DFT (r2SCAN) gives AuIn2 (I4/mcm) a phonon-limited resistivity at 300 K of 17.5 μΩ cm. When AuIn2 (Fm-3m) is measured, the resistivity is 8 μΩ cm (295 K, quoted from Jan et al.). DFT-PBEsol predicts that YZrB4 (Immm) has a phonon-limited resistivity at 300 K of 8.8 μΩ cm. DFT (r2SCAN) predicts that Sc$_2$SbTe (P4/mmm) has a phonon-limited resistivity at 300 K of 26.6 μΩ cm. DFT-PBEsol predicts that MgScTi (P3m1) has a phonon-limited resistivity at 300 K of 124.7 μΩ cm. DFT-PBEsol predicts that ordered W$_{0.5}$Mo$_{0.5}$Al$_5$ (P312) has a phonon-limited resistivity at 300 K of 12.1 μΩ cm. DFT (r2SCAN) predicts that Ti$_4$AlSiN$_2$ (P$\bar{6}$m2) has a phonon-limited resistivity at 300 K of 25.7 μΩ cm. DFT-PBEsol predicts that WAl (P$\bar{1}$) (at the lattice parameters of WPt) has a phonon-limited resistivity at 300 K of 11.4 μΩ cm. DFT (r2SCAN) predicts that W$_2$PtIr (Amm2) has a phonon-limited resistivity at 300 K of 59.4 μΩ cm. DFT (r2SCAN) gives ZrAuCu (P$\bar{6}$m2) a phonon-limited resistivity at 300 K of 31.4 μΩ cm. DFT-PBEsol gives NbRuIrCu (Pmmm) a phonon-limited resistivity at 300 K of 23.2 μΩ cm. DFT (r2SCAN) predicts that TaCu$_2$Al (Fm$\bar{3}$m) has a phonon-limited resistivity at 300 K of 27.2 μΩ cm. DFT-PBEsol gives In$_4$LaY (F$\bar{4}$3m) a phonon-limited resistivity at 300 K of 49.4 μΩ cm. DFT (r2SCAN) predicts that LuO (P6$_3$/mmc) has a phonon-limited resistivity at 300 K of 38.7 μΩ cm. DFT (r2SCAN) gives Ta3Ni (Pm-3n) a phonon-limited resistivity at 300 K of 63.0 μΩ cm. DFT-PBEsol predicts that AuInSn (P2/m) has a phonon-limited resistivity at 300 K of 20.7 μΩ cm. DFT-PBEsol predicts that Cu$_3$In (I4/mmm) has a phonon-limited resistivity at 300 K of 4.3 μΩ cm.